Crystal  Space group  System  measured  Theory  Result
In3Mg  P4/mmm, no. 123  started as Cmmm  -  DFT-LDA  single-crystal elastic constant C33 65.59 GPa; single-crystal elastic constant C44 11.41 GPa; total energy with respect to the P4/mmm structure 0.00 meV/atom; Poisson's ratio (Voigt–Reuss–Hill average) 0.384; longitudinal sound speed in the polycrystalline material 3.087 km/s; transverse wave speed c_T in a polycrystalline solid 1.340 km/s
CdNaP  P6_3mc, no. 186  -  -  DFT (PBE)  single-crystal elastic constant C33 30.30 GPa; single-crystal elastic constant C44 4.63 GPa; Poisson's ratio (Voigt–Reuss–Hill average) 0.305; longitudinal sound speed in the polycrystalline material 3.596 km/s; transverse wave speed c_T in a polycrystalline solid 1.906 km/s; elastic Debye temperature θ_D 215.1 K
ordered W0.5Mo0.5Te2  P-6m2, no. 187  -  -  PBE+D3(BJ)  single-crystal elastic constant C33 69.70 GPa; single-crystal elastic constant C44 30.64 GPa; Poisson's ratio (Voigt–Reuss–Hill average) 0.171
Ag3Br2I  P-3m1, no. 164  -  -  r2SCAN meta-GGA  single-crystal elastic constant C33 52.54 GPa; single-crystal elastic constant C44 12.51 GPa
AlGa2N3  I-4m2, no. 119  -  -  DFT (PBEsol)  single-crystal elastic constant C33 272.1 GPa; single-crystal elastic constant C44 159.5 GPa; Poisson's ratio (Voigt–Reuss–Hill average) 0.260; empirical Vickers hardness estimate 16.62 GPa; longitudinal sound speed in the polycrystalline material 8.070 km/s; transverse wave speed c_T in a polycrystalline solid 4.594 km/s
NbO4W  I-4m2, no. 119  -  -  DFT (PBEsol)  single-crystal elastic constant C33 318.6 GPa; single-crystal elastic constant C44 46.50 GPa; Poisson's ratio (Voigt–Reuss–Hill average) 0.282; longitudinal sound speed in the polycrystalline material 6.588 km/s; transverse wave speed c_T in a polycrystalline solid 3.627 km/s; elastic Debye temperature θ_D 539.6 K
C40 Si2Ta  -  -  C33 467.7 GPa (resonant ultrasound spectroscopy), C44 143.7 GPa (295 K, resonant ultrasound spectroscopy)  r2SCAN meta-GGA  single-crystal elastic constant C33 494.1 GPa; single-crystal elastic constant C44 149.5 GPa
ordered Mg0.5Hg0.5Se  P3m1, no. 156  -  -  DFT (PBEsol)  single-crystal elastic constant C33 74.63 GPa; single-crystal elastic constant C44 11.50 GPa; Poisson's ratio (Voigt–Reuss–Hill average) 0.373; longitudinal sound speed in the polycrystalline material 3.413 km/s; transverse wave speed c_T in a polycrystalline solid 1.534 km/s; elastic Debye temperature θ_D 170.9 K
AlCu2O4Sc  P-3m1, no. 164  -  -  DFT (PBEsol)  single-crystal elastic constant C33 476.8 GPa; single-crystal elastic constant C44 25.92 GPa; Poisson's ratio (Voigt–Reuss–Hill average) 0.342; longitudinal sound speed in the polycrystalline material 6.969 km/s; transverse wave speed c_T in a polycrystalline solid 3.415 km/s; elastic Debye temperature θ_D 509.2 K
AsScSe2Te  R3m, no. 160  -  -  PBE+D3(BJ)  single-crystal elastic constant C33 67.12 GPa; single-crystal elastic constant C44 37.06 GPa; Poisson's ratio (Voigt–Reuss–Hill average) 0.218
AlN3Sc2  I-4m2, no. 119  -  -  DFT (PBEsol)  single-crystal elastic constant C33 205.5 GPa; single-crystal elastic constant C44 69.70 GPa; Poisson's ratio (Voigt–Reuss–Hill average) 0.352; longitudinal sound speed in the polycrystalline material 8.279 km/s; transverse wave speed c_T in a polycrystalline solid 3.954 km/s; elastic Debye temperature θ_D 564.2 K
AlGaIn2O6  P-6m2, no. 187  -  -  DFT (PBEsol)  single-crystal elastic constant C33 298.2 GPa; single-crystal elastic constant C44 101.9 GPa; Poisson's ratio (Voigt–Reuss–Hill average) 0.311; longitudinal sound speed in the polycrystalline material 6.960 km/s; transverse wave speed c_T in a polycrystalline solid 3.645 km/s; elastic Debye temperature θ_D 541.7 K
hexagonal FH4N  -  -  -  r²SCAN+D4  single-crystal elastic constant C33 38.12 GPa; single-crystal elastic constant C44 4.24 GPa; Poisson's ratio (Voigt–Reuss–Hill average) 0.427; longitudinal sound speed in the polycrystalline material 6.064 km/s; transverse wave speed c_T in a polycrystalline solid 2.165 km/s; elastic Debye temperature θ_D 339.3 K
BaGaGeH  P3m1, no. 156  -  -  r2SCAN meta-GGA  single-crystal elastic constant C33 68.75 GPa; single-crystal elastic constant C44 40.31 GPa; Poisson's ratio (Voigt–Reuss–Hill average) 0.187; longitudinal sound speed in the polycrystalline material 4.310 km/s; transverse wave speed c_T in a polycrystalline solid 2.675 km/s; elastic Debye temperature θ_D 315.9 K
ordered Sc0.5Al0.5N  P4/mmm, no. 123  -  -  DFT-LDA  single-crystal elastic constant C33 428.0 GPa; single-crystal elastic constant C44 212.9 GPa
Al2AsBi  P3m1, no. 156  on the lattice of Al2AsSb  -  r2SCAN meta-GGA  single-crystal elastic constant C33 140.4 GPa; single-crystal elastic constant C44 25.60 GPa; Poisson's ratio (Voigt–Reuss–Hill average) 0.292; longitudinal sound speed in the polycrystalline material 4.562 km/s; transverse wave speed c_T in a polycrystalline solid 2.474 km/s; elastic Debye temperature θ_D 277.1 K
AlO4P  I-4, no. 82  -  AlO4P (α-quartz type, P3121): longitudinal speed of sound 5.29 km/s (298 K, Hill average from single-crystal constants, ultrasonic pulse), transverse speed of sound 3.55 km/s (298 K, Hill average from single-crystal constants, ultrasonic pulse), Debye temperature 492.5 K (298 K, from elastic constants, ultrasonic pulse)  DFT (PBEsol)  single-crystal elastic constant C33 60.04 GPa; single-crystal elastic constant C44 15.51 GPa; longitudinal sound speed in the polycrystalline material 4.686 km/s; transverse wave speed c_T in a polycrystalline solid 3.148 km/s; elastic Debye temperature θ_D 408.2 K
wurtzite AsIn  -  -  AsIn (F-43m): Poisson's ratio 0.3, Knoop hardness 3.8 GPa, longitudinal speed of sound 4.35 km/s, transverse speed of sound 2.35 km/s  r2SCAN meta-GGA  single-crystal elastic constant C33 116.9 GPa; single-crystal elastic constant C44 23.38 GPa; Poisson's ratio (Voigt–Reuss–Hill average) 0.289; empirical Vickers hardness estimate 4.329 GPa; longitudinal sound speed in the polycrystalline material 4.173 km/s; transverse wave speed c_T in a polycrystalline solid 2.271 km/s
ordered Si0.5Ge0.5  P-3m1, no. 164  -  -  r2SCAN meta-GGA  single-crystal elastic constant C33 194.8 GPa; single-crystal elastic constant C44 52.63 GPa; Poisson's ratio (Voigt–Reuss–Hill average) 0.204; empirical Vickers hardness estimate 9.445 GPa; longitudinal sound speed in the polycrystalline material 6.570 km/s; transverse wave speed c_T in a polycrystalline solid 4.004 km/s
wurtzite AlN  P63mc  -  C33 389 GPa, C44 118 GPa, Poisson's ratio 0.24 (ceramic, 298 K, hot-pressed), Vickers hardness 1225 kgf/mm² (approximate value), longitudinal speed of sound 10.4 km/s, transverse speed of sound 6333 m/s (wurtzite)  DFT (PBE)  single-crystal elastic constant C33 358.1 GPa; single-crystal elastic constant C44 112.7 GPa; Poisson's ratio (Voigt–Reuss–Hill average) 0.240; empirical Vickers hardness estimate 18.29 GPa; longitudinal sound speed in the polycrystalline material 10.54 km/s; transverse wave speed c_T in a polycrystalline solid 6.168 km/s
Ga3P2Sb  P3m1, no. 156  -  -  DFT (PBEsol)  single-crystal elastic constant C33 147.5 GPa; single-crystal elastic constant C44 36.66 GPa; Poisson's ratio (Voigt–Reuss–Hill average) 0.253; empirical Vickers hardness estimate 6.200 GPa; longitudinal sound speed in the polycrystalline material 5.098 km/s; transverse wave speed c_T in a polycrystalline solid 2.931 km/s
Ni3PbS2Sn  R-3m, no. 166  -  -  DFT (PBE)  single-crystal elastic constant C33 77.53 GPa; single-crystal elastic constant C44 37.89 GPa
ordered In0.5Ga0.5Se  P-6m2, no. 187  -  -  PBE+D3(BJ)  single-crystal elastic constant C33 35.92 GPa; single-crystal elastic constant C44 9.08 GPa
N8Sn3Zr3  R-3m, no. 166  -  -  DFT (PBEsol)  single-crystal elastic constant C33 312.8 GPa; single-crystal elastic constant C44 64.97 GPa; Poisson's ratio (Voigt–Reuss–Hill average) 0.328; longitudinal sound speed in the polycrystalline material 6.696 km/s; transverse wave speed c_T in a polycrystalline solid 3.389 km/s; elastic Debye temperature θ_D 476.4 K
ordered In0.5Ga0.5N  P3m1, no. 156  -  -  DFT (PBEsol)  single-crystal elastic constant C33 309.4 GPa; single-crystal elastic constant C44 59.84 GPa
TiSiC2  P3m1  -  -  DFT (PBEsol)  single-crystal elastic constant C33 361.1 GPa; single-crystal elastic constant C44 45.62 GPa; Poisson's ratio (Voigt–Reuss–Hill average) 0.317; longitudinal sound speed in the polycrystalline material 9.152 km/s; transverse wave speed c_T in a polycrystalline solid 4.742 km/s; elastic Debye temperature θ_D 698.0 K
Ag2Hg  P6/mmm, no. 191  -  -  PBE+D3(BJ)  single-crystal elastic constant C33 178.1 GPa; single-crystal elastic constant C44 4.35 GPa; Poisson's ratio (Voigt–Reuss–Hill average) 0.420
ordered GaTe0.5Se0.5  P-6m2, no. 187  -  -  PBE+D3(BJ)  single-crystal elastic constant C33 38.51 GPa; single-crystal elastic constant C44 9.61 GPa; Poisson's ratio (Voigt–Reuss–Hill average) 0.246
HfO8Si2Zr  I-4m2, no. 119  -  -  DFT (PBE)  single-crystal elastic constant C33 449.8 GPa; single-crystal elastic constant C44 102.5 GPa
Ba2O6ScTa  P4/mmm, no. 123  -  -  DFT (PBEsol)  single-crystal elastic constant C33 270.4 GPa; single-crystal elastic constant C44 89.60 GPa
AsB2P  P-4m2, no. 115  -  -  DFT (PBEsol)  single-crystal elastic constant C33 308.8 GPa; single-crystal elastic constant C44 165.3 GPa; Poisson's ratio (Voigt–Reuss–Hill average) 0.146; empirical Vickers hardness estimate 21.71 GPa; longitudinal sound speed in the polycrystalline material 9.065 km/s; transverse wave speed c_T in a polycrystalline solid 5.838 km/s
Te  P3121  -  C33 70 GPa (trigonal, single crystal), C44 31.3 GPa (single crystal, 295 K, sound velocity), Poisson's ratio 0.33 (hexagonal), longitudinal speed of sound 2610 m/s, transverse speed of sound 1.41 km/s (polycrystal, 98% dense, ultrasonic pulse-echo), Debye temperature 152 K (compiled low-temperature limit)  r2SCAN meta-GGA  single-crystal elastic constant C33 62.61 GPa; single-crystal elastic constant C44 25.30 GPa; Poisson's ratio (Voigt–Reuss–Hill average) 0.218; longitudinal sound speed in the polycrystalline material 2.366 km/s; transverse wave speed c_T in a polycrystalline solid 1.420 km/s; elastic Debye temperature θ_D 142.1 K